Volume, by material and method

### C36H38 (P-1)
| source | value | notes |
|---|---|---|
| r2SCAN+rVV10 | 8.38 Å³/atom | calculated |
| expt. | 8.83 Å³/atom | 133 K, diffraction |

### UGeSe (I4/mmm)
| source | value | notes |
|---|---|---|
| DFT-PBEsol | 20.38 Å³/atom | calculated |
| MACE-MPA-0 (machine-learned potential) | 21.62 Å³/atom | calculated |
| DFT-r2SCAN | 22.61 Å³/atom | calculated |
| expt. | 21.87 Å³/atom | diffraction |

### orthorhombic NH4H2PO4
| source | value | notes |
|---|---|---|
| r2SCAN+rVV10 | 9.64 Å³/atom | calculated |
| expt. | 8.85 Å³/atom | diffraction |

### CdSb (Pbca)
| source | value | notes |
|---|---|---|
| DFT-HSE06 | 29.39 Å³/atom | calculated |
| DFT-PBE | 30.28 Å³/atom | calculated |
| DFT (LDA) | 27.58 Å³/atom | calculated |
| expt. | 28.46 Å³/atom | diffraction |

### Cs2Ge2S5 (C2/c)
| source | value | notes |
|---|---|---|
| r2SCAN+rVV10 | 31.06 Å³/atom | calculated |
| expt. | 31.46 Å³/atom | 294 K, diffraction |

### Rb6OBr4 (R-3c)
| source | value | notes |
|---|---|---|
| DFT-r2SCAN | 37.24 Å³/atom | calculated |
| DFT-PBE | 39.27 Å³/atom | calculated |
| DFT-PBEsol | 36.19 Å³/atom | calculated |
| expt. | 36.95 Å³/atom | diffraction |

### cubic perovskite KMnF3 (Pm-3m)
| source | value | notes |
|---|---|---|
| DFT-r2SCAN | 14.65 Å³/atom | calculated |
| DFT-PBEsol | 14.44 Å³/atom | calculated |
| DFT-PBE | 15.22 Å³/atom | calculated |
| expt. | 14.68 Å³/atom | 240 K, diffraction |
| expt. | 14.65 Å³/atom | 293 K, diffraction |
| expt. | 14.70 Å³/atom | 298 K, diffraction |
| expt. | 14.66 Å³/atom | 190 K, diffraction |

### K2VF5·H2O (C2/c)
| source | value | notes |
|---|---|---|
| r2SCAN+U | 13.56 Å³/atom | calculated |
| expt. | 13.87 Å³/atom | 293 K, diffraction |

### α-MoGe2
| source | value | notes |
|---|---|---|
| DFT-PBEsol | 15.47 Å³/atom | calculated |
| DFT-r2SCAN | 15.71 Å³/atom | calculated |
| DFT-PBE | 16 Å³/atom | calculated |
| expt. | 15.65 Å³/atom | diffraction |

### Na4CoO3 (Cc)
| source | value | notes |
|---|---|---|
| PBE+U | 15.1 Å³/atom | calculated |
| DFT-PBE | 15.02 Å³/atom | calculated |
| DFT-r2SCAN | 14.4 Å³/atom | calculated |
| expt. | 14.67 Å³/atom | diffraction |

### MgCl2 (P-3m1)
| source | value | notes |
|---|---|---|
| DFT-PBE | 26.52 Å³/atom | calculated |
| expt. | 22.68 Å³/atom | diffraction |

### C8H12 (C2/c)
| source | value | notes |
|---|---|---|
| HSE06+D3(BJ) | 8.361 Å³/atom | calculated |
| rVV10 | 7.945 Å³/atom | calculated |
| r2SCAN+D3(BJ) | 8.049 Å³/atom | calculated |
| expt. | 8.51 Å³/atom | 103 K, diffraction |
| expt. | 7.89 Å³/atom | 133 K, diffraction |

### anti-CdCl2-type Cs2O
| source | value | notes |
|---|---|---|
| DFT (LDA) | 30.61 Å³/atom | calculated |
| DFT-PBE | 38.08 Å³/atom | calculated |
| DFT-r2SCAN | 34.33 Å³/atom | calculated |
| expt. | 33.10 Å³/atom | diffraction |

### Tm2Pd2Pb (P4/mbm)
| source | value | notes |
|---|---|---|
| DFT-PBE | 22.08 Å³/atom | calculated |
| DFT-r2SCAN | 21.45 Å³/atom | calculated |
| expt. | 21.30 Å³/atom | diffraction |

### Nd2Zn15Ge2 (R-3m)
| source | value | notes |
|---|---|---|
| DFT-PBEsol | 16 Å³/atom | calculated |
| DFT-r2SCAN | 16.33 Å³/atom | calculated |
| expt. | 16.53 Å³/atom | diffraction |

### Ca2N (R-3m)
| source | value | notes |
|---|---|---|
| r2SCAN0 | 24.08 Å³/atom | calculated |
| DFT-PBE | 24.07 Å³/atom | calculated |
| PBE0 | 24.12 Å³/atom | calculated |
| expt. | 24.02 Å³/atom | 298 K, diffraction |